First-principles data

| crystal | space group | system | theory | mean atomic volume [Å3/atom] | experimental value |
|---|---|---|---|---|---|
| SrCdAsI | R-3m | under biaxial strain of -1% in the (0001) plane | rVV10 | 32.7 | - |
| RbK2NaI4 | P2/m | - | PET-MAD-S 1.6 (machine-learned potential) | 43.0 | - |
| Ba2SrAs2O8 | R-3m | - | DFT (r2SCAN) | 15.3 | - |
| Ti6Cd2Cu | Fmmm | - | DFT (r2SCAN) | 17.2 | - |
| sinoite (disilicon dinitride oxide) | - | - | DFT (PBEsol) | 12.0 | volume = 11.82 Å³/atom (diffraction) |
| ZrPd5 | Cmmm | - | MACE-MPA-0 (machine-learned potential) | 16.2 | - |
| PdAgZn2 | Fm-3m | - | PET-OMAD-S (machine-learned potential) | 14.3 | - |
| V3Si | Pm-3m | - | MS-B86bl | 13.1 | V3Si (Pm-3n): volume = 13.03 Å³/atom (diffraction) |
| CaZn4Se5 | I-4m2 | - | r²SCAN+rVV10 | 24.5 | - |
| NaAlP2S6 | C2 | - | HSE06+D3 | 21.0 | - |
| ordered SnSe0.5S1.5 | R-3m | under biaxial strain of +1.2% in the (0001) plane | MACE-MPA-0 (machine-learned potential) | 25.3 | - |
| Li2PbI4 | C2/m | - | SCAN | 37.8 | - |
| BSiPN4 | R3 | - | hybrid DFT (HSE06) | 11.7 | - |
| Li3NbS4 | P-43m | - | PET-OMat-S+D3(BJ) (machine-learned potential) | 25.5 | - |
| LaY3Ag4Te8 | P1 | - | DFT (r2SCAN) | 30.8 | - |
| elemental silicon | Ia-3 | - | hybrid DFT (HSE06) | 18.2 | volume = 18.26 Å³/atom (diffraction) |
| RbN3 | P4/mmm | - | DFT (PBEsol) | 19.2 | - |
| sphalerite (zinc(II) sulfide) | - | under biaxial strain of -2% in the (110) plane | LDA+U | 17.3 | unstrained ZnS (F-43m): volume = 19.84 Å³/atom (diffraction) |
| Rh3Au | Pm-3m | - | DFT-LDA | 14.1 | - |
| GeSi4 | I-4m2 | at 1.5 GPa | Tersoff (force field) | 20.2 | - |
| Fe2NiPd | Cmmm | - | PET-OMat-S (machine-learned potential) | 12.6 | - |
| ZrNi4Ag | F-43m | under biaxial strain of -1.2% in the (001) plane | PET-OMAD-S (machine-learned potential) | 12.6 | - |
| HfZrTa2N2 | Imma | - | HSEsol | 14.0 | - |
| κ-carbide Co3AlC | - | - | DFT (r2SCAN) | 10.0 | - |